Simulation summary

BaSrTe2O8 in P-3m1 | r2SCAN | ρ_calc: 4.094 g cm⁻³ | mean NN distance: 1.955 angstrom | lattice parameter along the a axis: 5.985 angstrom | lattice parameter c: 7.952 angstrom | mean distance d_avg of the 4 nearest atoms from the Te site: 1.818 angstrom
molybdenum chromium ruthenium nitride (Mo2CrRuN4) in P3m1 | SevenNet-0 (machine-learned potential) | V/N: 9.7 Å³/atom
Hf-Zr-Fe compound Hf3ZrFe4 in I4/mmm, ordered I4/mmm structure with 50% unlike-atom pairs | SevenNet-0 (machine-learned potential) | V/N: 15.8 Å³/atom
tetragonal SiS2, under an applied pressure of 6 GPa | LDA | average electron effective mass: 0.40 m_0
Co9Cu5 in Amm2, +1.2% biaxial strain in the (001) plane | PBEsol | distance from Cu to its farthest first-shell neighbor: 2.523 angstrom | out-of-plane strain normal to (001): -1.010 %
Cd-Ni compound Cd6Ni in R-3 | HSE06 | V/N: 19.4 Å³/atom
HgN4H8Cl2 in C2/m | HSE06 | ρ_calc: 3.405 g cm⁻³ | mean NN distance: 1.297 angstrom | lattice parameter along the a axis: 9.424 angstrom | cell length b: 8.242 angstrom | lattice parameter c: 4.403 angstrom | cell angle beta (conventional cell): 106.8 degrees
neptunium boride (NpB2) in P6/mmm | PET-OMat-S (machine-learned potential) | isotropic shear modulus μ (Hill approximation): 231.9 GPa | polycrystalline Young's modulus (Hill): 501.2 GPa | elastic stiffness coefficient c11: 450.0 GPa | elastic stiffness coefficient c12: 3.23 GPa | elastic stiffness coefficient c13: 114.0 GPa | elastic stiffness coefficient c33: 442.5 GPa
PdNi5Te6Se2 in R3m, biaxially strained by +1% in the (0001) plane | PBEsol | electronic density of states near the Fermi level (within about 0.4 eV): 0.609 states/eV per atom | strain energy Es: 1.340 meV per atom | half-trace of the in-plane stress tensor (compression negative): 1.125 GPa
InB3P3As in Cm, under an applied pressure of 6 GPa | r2SCAN | V/N: 14.7 Å³/atom
Ni-Ag compound NiAg8 in I4/mmm, applied [001]–[100] shear of +4.5% | r2SCAN | reflectivity at 589 nm: 83.14 % | optical constant n at 589 nm: 0.928 | 589 nm extinction coefficient: 4.279 | optical constant n at 193 nm: 0.972 | 193 nm extinction coefficient: 1.406
Sr-Sc-Pt-Ga compound SrScPt2Ga2 in P-3m1 | PBEsol | electronic density of states near the Fermi level (within about 0.2 eV): 0.575 states/eV per atom | isotropic shear modulus μ (Hill approximation): 30.10 GPa | polycrystalline Young's modulus (Hill): 80.90 GPa | elastic stiffness coefficient c11: 171.8 GPa | elastic stiffness coefficient c12: 101.8 GPa | elastic stiffness coefficient c13: 47.36 GPa
Ca-Ag-Pb compound CaAgPb2 in P4/nmm | HSE06 | enthalpy of formation: -0.28 eV per atom
Nb-W-Co compound NbWCo8 in P4/m | MACE-MPA-0 (machine-learned potential) (remark: without LO-TO splitting) | highest Γ-point phonon frequency: 231 cm-1
Ti-Co compound TiCo7 in P-6m2, biaxially strained by -1.5% in the (0001) plane | MEAM (force field) | strain energy Es: 6.111 meV per atom | half-trace of the in-plane stress tensor (compression negative): -5.898 GPa
calcium titanium oxide (Ca3Ti2O7) in Cmc21, biaxially strained by +1.5% in the (001) plane | HSE06 | theoretical band gap: 3.95 eV; vs experiment: unstrained Ca3Ti2O7 (Cmc21): band gap = 3.94 eV (single crystal, 300 K, optical absorption)
lanthanum tin oxide (La2SnO2) in I4/mmm | r2SCAN | V/N: 23.9 Å³/atom
body-centered cubic Mo, under uniaxial strain of -2.4% in the [001] direction | spline MEAM (force field) | V/N: 15.7 Å³/atom; vs experiment: unstrained Mo (Im-3m): volume = 15.58 Å³/atom (diffraction)
C11H13ClN2O in P-1, under uniaxial strain of +1% in the [100] direction | r²SCAN+D3(BJ) | V/N: 9.5 Å³/atom; vs experiment: unstrained C11H13ClN2O (P-1): volume = 9.93 Å³/atom (296 K, diffraction)
Be2SnSiP4 in I-4 | r2SCAN | average electron effective mass: 0.33 m_0
Co-Al compound Co2Al3 in I4/mmm, under an applied pressure of 4.5 GPa | BLYP | magnetization M: 0.19 Bohr magnetons per atom
vanadium niobium boride (V2NbB4) in Immm | PBEsol | electronic density of states near the Fermi level (within about 0.2 eV): 0.393 states/eV per atom
TiSe2 in P63/mmc | HSE06+D3(BJ) (remark: doubtful: it includes the strain energy of another functional's geometry) | ΔE vs. 1T structure: 129.9 meV per atom
Pb4GeS4Se in R3m | r2SCAN | enthalpy of formation: -0.55 eV per atom